## Al₂B₆Sc (space group P6/mmm)
r2SCAN results
remark: metallic, and in good metals electrons carry most of the heat
electronic thermal conductivity κe at 300 K estimated using the Wiedemann-Franz law: 63 W/mK
bulk modulus divided by modulus of rigidity: 1.31
longitudinal wave speed cL: 10.8 km s⁻¹
shear wave velocity: 6.65 km s⁻¹
Debye sound velocity vD: 7.34 km s⁻¹
Debye temperature TD: 1053 K
amorphous limit of the lattice thermal conductivity: 3.1 W/mK

## HfY₃Zn₄ (space group P4/mmm)
r2SCAN results
remark: metallic, and in good metals electrons carry most of the heat
electronic thermal conductivity κe at 300 K estimated using the Wiedemann-Franz law: 11 W/mK
bulk modulus divided by modulus of rigidity: 1.85
longitudinal wave speed cL: 4.36 km s⁻¹
shear wave velocity: 2.44 km s⁻¹
Debye sound velocity vD: 2.72 km s⁻¹
Debye temperature TD: 292 K
amorphous limit of the lattice thermal conductivity: 0.67 W/mK

## GaRhTi (space group P6₃/mmc)
r2SCAN results
remark: metallic, and in good metals electrons carry most of the heat
electronic thermal conductivity κe at 300 K estimated using the Wiedemann-Franz law: 29 W/mK
bulk modulus divided by modulus of rigidity: 3.00
longitudinal wave speed cL: 5.52 km s⁻¹
shear wave velocity: 2.65 km s⁻¹
Debye sound velocity vD: 2.98 km s⁻¹
Debye temperature TD: 363 K
amorphous limit of the lattice thermal conductivity: 1.0 W/mK

## Si₁₁Y₈ (space group Imm2)
r2SCAN results
remark: metallic, and in good metals electrons carry most of the heat
electronic thermal conductivity κe at 300 K estimated using the Wiedemann-Franz law: 13 W/mK
bulk modulus divided by modulus of rigidity: 1.36
longitudinal wave speed cL: 6.44 km s⁻¹
shear wave velocity: 3.93 km s⁻¹
Debye sound velocity vD: 4.34 km s⁻¹
Debye temperature TD: 472 K
amorphous limit of the lattice thermal conductivity: 1.1 W/mK

## nickel monoboride (NiB) (space group I4₁/amd)
r2SCAN results
remark: metallic, and in good metals electrons carry most of the heat
electronic thermal conductivity κe at 300 K estimated using the Wiedemann-Franz law: 23 W/mK
bulk modulus divided by modulus of rigidity: 2.43
longitudinal wave speed cL: 7.67 km s⁻¹
shear wave velocity: 3.96 km s⁻¹
Debye sound velocity vD: 4.43 km s⁻¹
Debye temperature TD: 662 K
amorphous limit of the lattice thermal conductivity: 2.2 W/mK

## RuPtZnAl (space group F-43m)
r2SCAN results
remark: metallic, and in good metals electrons carry most of the heat
electronic thermal conductivity κe at 300 K estimated using the Wiedemann-Franz law: 210 W/mK
bulk modulus divided by modulus of rigidity: 1.97
longitudinal wave speed cL: 5.51 km s⁻¹
shear wave velocity: 3.03 km s⁻¹
Debye sound velocity vD: 3.38 km s⁻¹
Debye temperature TD: 422 K
amorphous limit of the lattice thermal conductivity: 1.1 W/mK

## BSn₃Zr₅ (space group P6₃/mcm)
r2SCAN results
remark: metallic, and in good metals electrons carry most of the heat
electronic thermal conductivity κe at 300 K estimated using the Wiedemann-Franz law: 13 W/mK
bulk modulus divided by modulus of rigidity: 1.42
longitudinal wave speed cL: 5.52 km s⁻¹
shear wave velocity: 3.33 km s⁻¹
Debye sound velocity vD: 3.68 km s⁻¹
Debye temperature TD: 400 K
amorphous limit of the lattice thermal conductivity: 0.90 W/mK

## GeRhY (space group Pnma)
r2SCAN results
remark: metallic, and in good metals electrons carry most of the heat
electronic thermal conductivity κe at 300 K estimated using the Wiedemann-Franz law: 15 W/mK
longitudinal wave speed cL: 5.15 km s⁻¹
shear wave velocity: 2.78 km s⁻¹
Debye sound velocity vD: 3.10 km s⁻¹
Debye temperature TD: 348 K
amorphous limit of the lattice thermal conductivity: 0.85 W/mK

## MgIr2Ga (space group Fm-3m)
r2SCAN results
remark: metallic, and in good metals electrons carry most of the heat
electronic thermal conductivity κe at 300 K estimated using the Wiedemann-Franz law: 260 W/mK
bulk modulus divided by modulus of rigidity: 1.91
longitudinal wave speed cL: 5.01 km s⁻¹
shear wave velocity: 2.78 km s⁻¹
Debye sound velocity vD: 3.10 km s⁻¹
Debye temperature TD: 382 K
amorphous limit of the lattice thermal conductivity: 1.0 W/mK

## RhRuZr₄ (space group P4/mmm)
r2SCAN results
remark: metallic, and in good metals electrons carry most of the heat
electronic thermal conductivity κe at 300 K estimated using the Wiedemann-Franz law: 24 W/mK
bulk modulus divided by modulus of rigidity: 2.28
longitudinal wave speed cL: 5.24 km s⁻¹
shear wave velocity: 2.76 km s⁻¹
Debye sound velocity vD: 3.08 km s⁻¹
Debye temperature TD: 343 K
amorphous limit of the lattice thermal conductivity: 0.84 W/mK

## A15 Mo3Ge (space group Pm-3n)
r2SCAN results
remark: metallic, and in good metals electrons carry most of the heat
electronic thermal conductivity κe at 300 K estimated using the Wiedemann-Franz law: 48 W/mK
bulk modulus divided by modulus of rigidity: 1.99
longitudinal wave speed cL: 6.51 km s⁻¹
shear wave velocity: 3.57 km s⁻¹
Debye sound velocity vD: 3.98 km s⁻¹
Debye temperature TD: 480 K
amorphous limit of the lattice thermal conductivity: 1.2 W/mK
experimental value: Debye temperature 510 K (polycrystal, calorimetric, low-temperature specific heat)

## Ta4C2PS (space group P-6m2)
r2SCAN results
remark: metallic, and in good metals electrons carry most of the heat
electronic thermal conductivity κe at 300 K estimated using the Wiedemann-Franz law: 21 W/mK
bulk modulus divided by modulus of rigidity: 1.88
longitudinal wave speed cL: 5.61 km s⁻¹
shear wave velocity: 3.13 km s⁻¹
Debye sound velocity vD: 3.48 km s⁻¹
Debye temperature TD: 435 K
amorphous limit of the lattice thermal conductivity: 1.2 W/mK

## HfPd₃ (space group Pm3̄m)
r2SCAN results
remark: metallic, and in good metals electrons carry most of the heat
electronic thermal conductivity κe at 300 K estimated using the Wiedemann-Franz law: 54 W/mK
bulk modulus divided by modulus of rigidity: 2.16
longitudinal wave speed cL: 4.93 km s⁻¹
shear wave velocity: 2.64 km s⁻¹
Debye sound velocity vD: 2.94 km s⁻¹
Debye temperature TD: 349 K
amorphous limit of the lattice thermal conductivity: 0.90 W/mK

## CGa₂NV₄ (space group P3̄m1)
r2SCAN results
remark: metallic, and in good metals electrons carry most of the heat
electronic thermal conductivity κe at 300 K estimated using the Wiedemann-Franz law: 31 W/mK
bulk modulus divided by modulus of rigidity: 1.53
longitudinal wave speed cL: 7.39 km s⁻¹
shear wave velocity: 4.36 km s⁻¹
Debye sound velocity vD: 4.83 km s⁻¹
Debye temperature TD: 635 K
amorphous limit of the lattice thermal conductivity: 1.7 W/mK

## IrSr₂ (space group Fm3̄m)
r2SCAN results
remark: metallic, and in good metals electrons carry most of the heat
electronic thermal conductivity κe at 300 K estimated using the Wiedemann-Franz law: 17 W/mK
bulk modulus divided by modulus of rigidity: 2.41
longitudinal wave speed cL: 3.14 km s⁻¹
shear wave velocity: 1.62 km s⁻¹
Debye sound velocity vD: 1.81 km s⁻¹
Debye temperature TD: 171 K
amorphous limit of the lattice thermal conductivity: 0.36 W/mK

## B₂NbTi (space group Amm2)
r2SCAN results
remark: metallic, and in good metals electrons carry most of the heat
electronic thermal conductivity κe at 300 K estimated using the Wiedemann-Franz law: 54 W/mK
bulk modulus divided by modulus of rigidity: 1.23
longitudinal wave speed cL: 9.11 km s⁻¹
shear wave velocity: 5.69 km s⁻¹
Debye sound velocity vD: 6.27 km s⁻¹
Debye temperature TD: 839 K
amorphous limit of the lattice thermal conductivity: 2.3 W/mK